First-principles data

[MACE-MPA-0 (machine-learned potential)] BaIrRhB2 (space group F222): average volume per atom = 18.1 A^3/atom
[DFT (PBEsol)] WAs2 (space group C2/m), -1.2% biaxial strain in the (010) plane: average volume per atom = 16.4 A^3/atom
[MS0] AgBC4N4 (space group P-43m): average volume per atom = 18.9 A^3/atom
[r2SCAN meta-GGA] La6IrO12 (space group R-3): average volume per atom = 16.0 A^3/atom
[rev-vdW-DF2] Cs2Ca2SbBi (space group P4mm): average volume per atom = 44.5 A^3/atom
[MACE-MPA-0 (machine-learned potential)] TiCr3N4 (space group Pm-3m) (remark: not the ground state): average volume per atom = 8.5 A^3/atom
[r2SCAN meta-GGA] MgHgGe2P4 (space group I-4): average volume per atom = 22.2 A^3/atom
[DFT (PBEsol)] InGaAl2N3Sb (space group Pm): average volume per atom = 16.8 A^3/atom
[MS0] Ca6Mg3AgAu2 (space group Cmmm): average volume per atom = 27.7 A^3/atom
[PET-MAD-S 1.6+D3(BJ) (machine-learned potential)] Al7As3Sb4 (space group R3m): average volume per atom = 26.2 A^3/atom
[DFT-LDA] InAl4P3As2 (space group R3m), at 1.5 GPa: average volume per atom = 21.5 A^3/atom
[DFT (PBEsol)] Cu3AsS4 (space group I-42m), +3% uniaxial strain along [100]: average volume per atom = 17.9 A^3/atom; vs experiment: unstrained Cu3AsS4 (Pmn21): volume = 18.37 Å³/atom (diffraction)
[MS1] LaCoSi (space group I41md): average volume per atom = 19.9 A^3/atom
[HSE06 hybrid DFT] Cu3Nb2O8 (space group P-1) (remark: not the ground state): average volume per atom = 11.6 A^3/atom
[TPSS] MoP (space group I41md): average volume per atom = 14.5 A^3/atom; vs experiment: MoP (P-6m2): volume = 14.35 Å³/atom (diffraction)
[SevenNet-0 (machine-learned potential)] rock-salt InN (space group Fm-3m): average volume per atom = 13.1 A^3/atom; vs experiment: InN (P63mc): volume = 15.39 Å³/atom (diffraction)
[TM] HfTaTi2N4 (space group Cmmm): average volume per atom = 10.3 A^3/atom
[MACE-MPA-0 (machine-learned potential)] LaPtAsO (space group P4/nmm): average volume per atom = 18.2 A^3/atom
[DFT (PBEsol)] LiRhIn2 (space group Fm-3m): average volume per atom = 16.6 A^3/atom
[DFT-LDA] NiNbTe (space group P3m1): average volume per atom = 17.4 A^3/atom
[DFT (PBEsol)] Cs2SnBrCl3I2 (space group Fmm2), +2% biaxial strain in the (100) plane: average volume per atom = 36.2 A^3/atom
[r2SCAN+D3(BJ)] Zr2PbGeS6Se2 (space group Cm), at 4.5 GPa: average volume per atom = 21.0 A^3/atom
[r2SCAN+rVV10] L12 PtNi3 (space group Pm-3m): average volume per atom = 11.8 A^3/atom
[MACE-MPA-0 (machine-learned potential)] Mg4NbS3O2 (space group Cm): average volume per atom = 15.0 A^3/atom
[SevenNet-l3i5 (machine-learned potential)] Sr2TiO3F2 (space group P4/nmm): average volume per atom = 14.5 A^3/atom
[SOGGA] SnGeSi2O8 (space group P2/m): average volume per atom = 9.2 A^3/atom
[r2SCAN meta-GGA] BaSrPdMg (space group R3m): average volume per atom = 38.6 A^3/atom
[DFT-LDA] Co3Si (space group P63/mmc), +1% biaxial strain in the (10-10) plane: average volume per atom = 10.0 A^3/atom
[HSE06 hybrid DFT] GeSi2 (space group P2/m): average volume per atom = 21.0 A^3/atom
[r2SCAN meta-GGA] Mg2Zr3In3 (space group C222): average volume per atom = 22.4 A^3/atom
[r2SCAN meta-GGA] HfTi2N2 (space group C2/m): average volume per atom = 12.3 A^3/atom
[SevenNet-0 (machine-learned potential)] PbSnSe2 (space group R3m): average volume per atom = 29.8 A^3/atom